Measurements on PbS0.5Se0.5 (alloy, Fm-3m) find a band gap of 0.33 eV (300 K). At the HSE06@PBE level, Pb₂SSe in P3m1, #156 shows a calculated bandgap of 1.5 eV.
According to DFT-PBEsol, ZrTiSi₄ in F222, #22 has an electronic density of states near the Fermi level (within about 0.4 eV) of 0.363 states/eV per atom.